rSCAN predicts that WSi₃C₄ (P3m1) has a density of states within about 0.2 eV of the Fermi level of 0.216 states/eV per atom.
r2SCAN meta-GGA predicts that L12-ordered AgAu₃ (remark: doubtful) has a density of states within about 0.2 eV of the Fermi level of 0.316 states/eV per atom.
r2SCAN meta-GGA predicts that Mo₃Nb (P2/m) has a density of states within about 0.2 eV of the Fermi level of 0.469 states/eV per atom, a mean Fermi velocity of 7.529 10⁵ m/s, a shear modulus (Hill average) of 106.8 GPa, a Young's modulus (Hill average) of 280.1 GPa, a Drude plasma energy (mean over directions) of 7.499 eV and a resistivity times mean free path, ρλ (mean over directions) of 7.978 10⁻¹⁶ Ω m².
GGA-PBEsol gives CsCl-type HgLu a density of states within about 0.2 eV of the Fermi level of 0.685 states/eV per atom, a mean Fermi velocity of 5.274 10⁵ m/s, a shear modulus (Hill average) of 33.32 GPa, a Young's modulus (Hill average) of 88.00 GPa, an elastic constant C11 of 108.6 GPa and an elastic constant C12 of 68.39 GPa.
optB88-vdW gives fcc Ir (Fm-3m) (at 2.5 GPa) a density of states within about 0.2 eV of the Fermi level of 0.947 states/eV per atom and a mean Fermi velocity of 7.716 10⁵ m/s.
WC gives CuAl₂ (P3̄m1) a density of states within about 0.2 eV of the Fermi level of 0.267 states/eV per atom and a mean Fermi velocity of 9.453 10⁵ m/s.
r2SCAN meta-GGA predicts that B1 TiC has a density of states within about 0.2 eV of the Fermi level of 0.129 states/eV per atom.
GGA-PBEsol gives Al₂CuCo (Fm3̄m) a density of states within about 0.2 eV of the Fermi level of 0.513 states/eV per atom, a mean Fermi velocity of 5.535 10⁵ m/s, a shear modulus (Hill average) of 70.14 GPa, a Young's modulus (Hill average) of 183.8 GPa, an elastic constant C11 of 202.7 GPa and an elastic constant C12 of 141.0 GPa.
GGA-PBEsol gives Al₂IrLi (Fm3̄m) a density of states within about 0.2 eV of the Fermi level of 0.389 states/eV per atom, a mean Fermi velocity of 7.792 10⁵ m/s, a shear modulus (Hill average) of 68.17 GPa, a Young's modulus (Hill average) of 176.9 GPa, an elastic constant C11 of 188.4 GPa and an elastic constant C12 of 124.4 GPa.
GGA-PBE predicts that Sr₂N (R3̄m) has a density of states within about 0.2 eV of the Fermi level of 0.332 states/eV per atom, a mean Fermi velocity of 4.561 10⁵ m/s, a shear modulus (Hill average) of 10.55 GPa, a Young's modulus (Hill average) of 27.86 GPa, an elastic constant C11 of 71.24 GPa and an elastic constant C12 of 22.17 GPa.
PW91 gives AlC₂ (P6/mmm) (keeping the AlB₂ lattice) a density of states within about 0.2 eV of the Fermi level of 0.429 states/eV per atom and a mean Fermi velocity of 8.575 10⁵ m/s.
DFT-LDA predicts that TaAl2 (Fmmm) (on the lattice of TaW2) has a density of states within about 0.2 eV of the Fermi level of 0.491 states/eV per atom and a mean Fermi velocity of 6.865 10⁵ m/s.
GGA-PBEsol gives Ti2Fe (I4/mcm) a density of states within about 0.2 eV of the Fermi level of 1.133 states/eV per atom, a shear modulus (Hill average) of 22.86 GPa, a Young's modulus (Hill average) of 65.39 GPa, an elastic constant C11 of 189.0 GPa, an elastic constant C12 of 183.8 GPa and an elastic constant C13 of 98.41 GPa.
r2SCAN meta-GGA predicts that rocksalt ZrN has a density of states within about 0.2 eV of the Fermi level of 0.323 states/eV per atom, a mean Fermi velocity of 10.49 10⁵ m/s, a Drude plasma energy (mean over directions) of 8.923 eV and a resistivity times mean free path, ρλ (mean over directions) of 6.657 10⁻¹⁶ Ω m². When ZrN (Fm-3m) is measured, the plasma energy is 8.08 eV (film, Drude-Lorentz fit to a published dielectric function).
r2SCAN meta-GGA gives Al₅CuTaW (P4/mmm) a density of states within about 0.2 eV of the Fermi level of 0.356 states/eV per atom, a shear modulus (Hill average) of 100.4 GPa, a Young's modulus (Hill average) of 248.0 GPa, an elastic constant C11 of 242.1 GPa, an elastic constant C12 of 155.1 GPa and an elastic constant C13 of 75.10 GPa.
PBE+D3(BJ) predicts that beta-LiAl (Fd-3m) has a density of states within about 0.2 eV of the Fermi level of 0.170 states/eV per atom and a mean Fermi velocity of 5.423 10⁵ m/s.